Calculations on Ta2AlC (R3m) with DFT-HSE06 yield a calculated band gap Eg of 0.00 eV. Experimentally, Ta2AlC (211 MAX phase, P63/mmc) has a band gap of 0 eV (a metal, no gap).
With DFT-HSE06, we obtain for the WGeAs (010) surface (C2/m) (d_slab = 6.5 Å) a calculated band gap Eg of 0.00 eV.
Calculations on the HfTiTaPd (110) surface (P4mm) (d_slab = 6.8 Å) with mBEEF yield a calculated band gap Eg of 0.00 eV.
With DFT-HSE06, we obtain for SiGe (Pmma) a calculated band gap Eg of 0.95 eV. When Si0.5Ge0.5 (alloy, amorphous) is measured, the optical gap is 1.43 eV (film, hydrogenated a-Si,Ge:H, about 50 at.% Ge, magnetron sputtered, Tauc plot).
With DFT-HSE06, we obtain for the Rb2GeBr2I2 (001) surface (I4/mmm) (d_slab = 9.1 Å) a calculated band gap Eg of 1.75 eV.
With DFT-HSE06, we obtain for the (110) surface of PdAuIn2 (Fm-3m) (7.0 Å film) a calculated band gap Eg of 0.00 eV.
With DFT-HSE06, we obtain for the Mg2CdZn2Se5 (100) surface (I-4m2) (d_slab = 4.1 Å) a calculated band gap Eg of 3.20 eV.
With DFT-r2SCAN, we obtain for the (100) surface of Na3CoO2 (P42/mnm) (4.6 Å film) (remark: doubtful: the cells may be in different spin or electronic states, so their differences needn't come from the stated change) a calculated band gap Eg of 0.97 eV.
Calculations on the AgBSe2 (110) surface (I-42d) (d_slab = 4.0 Å) with vdW-DF-C09 yield a calculated band gap Eg of 2.30 eV.
With DFT-HSE06, we obtain for the W2P3 (100) surface (C2/m) (d_slab = 10.4 Å) a calculated band gap Eg of 0.00 eV.
Calculations on the FrSnAs (10-10) surface (P6_3mc) (d_slab = 3.7 Å) with HISS+SOC yield a calculated band gap Eg of 0.99 eV.
Calculations on the CaRhBi (100) surface (Pnma) (d_slab = 7.3 Å) with HSEsol yield a calculated band gap Eg of 0.00 eV.
With HSE12, we obtain for the (110) surface of Mn3Co (P4/mmm) (3.9 Å film) a calculated band gap Eg of 0.00 eV.
With HISS, we obtain for a (100) film of SrMg2Ir2 (about 11 Å thick (on the ordered crystal's own axes), with Rh for the outermost Ir) a calculated band gap Eg of 0.00 eV.
With vdW-DF2, we obtain for the (010) surface of ZrPdSn (Pnma) (9.0 Å film) a calculated band gap Eg of 0.00 eV.
With DFT-HSE06, we obtain for the (010) surface of SrLaAgSTe2 (Cmcm) (21.6 Å film) a calculated band gap Eg of 1.79 eV.
With DFT-HSE06, we obtain for the Pd3Ni7 (100) surface (C2/m) (d_slab = 6.4 Å) a calculated band gap Eg of 0.00 eV.
With PBEsol+DMFT, we obtain for Co2AsTe2 (P6_3/mmc) a calculated band gap Eg of 0.00 eV.
With r²SCAN+D3(BJ), we obtain for the (100) surface of Li3NbO4 (I4/mmm) (8.2 Å film) a calculated band gap Eg of 3.26 eV.
Calculations on the BaInP (100) surface (Pnma) (d_slab = 3.8 Å) with DFT-HSE06 yield a calculated band gap Eg of 0.70 eV.
With MS0, we obtain for the MgPb6S7 (001) surface (C2/m) (d_slab = 9.1 Å) a calculated band gap Eg of 1.54 eV.
Calculations on Ag2HgGeTe3S (P1) with DFT-r2SCAN yield a calculated band gap Eg of 0.40 eV.
With DFT-HSE06, we obtain for WTe2 (P-6m2) a calculated band gap Eg of 1.37 eV. Experimentally, WTe2 (6-layer polytype, Pmn21) has a band gap of 0.03 eV (film, doped, 2 layers, 10 K, ARPES).
Calculations on the tetragonal YOCl (100) surface (d_slab = 3.9 Å) with DFT (LDA) yield a calculated band gap Eg of 4.85 eV.
Calculations on HfZr7N8O4 (Imm2) with DFT-HSE06 (remark: doubtful: two programs disagree under PBEsol) yield a calculated band gap Eg of 2.74 eV.
With DFT-HSE06, we obtain for the SrMg4 (001) surface (I4/m) (d_slab = 10.6 Å) a calculated band gap Eg of 0.00 eV.
With DFT-r2SCAN, we obtain for IrNi6Ag5 (Immm) a calculated band gap Eg of 0.00 eV.
Calculations on the (100) surface of Zr4NiCu (I422) (6.5 Å film) with HISS yield a calculated band gap Eg of 0.00 eV.
With DFT-HSE06, we obtain for the Pb4SnSTe4 (010) surface (Cm) (d_slab = 6.9 Å) a calculated band gap Eg of 0.59 eV.
Calculations on the ZrNb3CN3 (11-20) surface (P3m1) (d_slab = 4.6 Å) with DFT-PBEsol yield a calculated band gap Eg of 0.00 eV.
Calculations on the (100) surface of Ag2InGaTe4 (I-42m) (6.3 Å film) with HISS yield a calculated band gap Eg of 1.78 eV. Measurements on AgGa0.5In0.5Te2 (alloy, I-42d) find a band gap of 1.12 eV (film, 295 K, optical absorption edge).
With HSE06+D3(BJ), we obtain for an atomically thin sheet of HfPt4S4Se6 (C2/m) (1-layer) a calculated band gap Eg of 1.86 eV.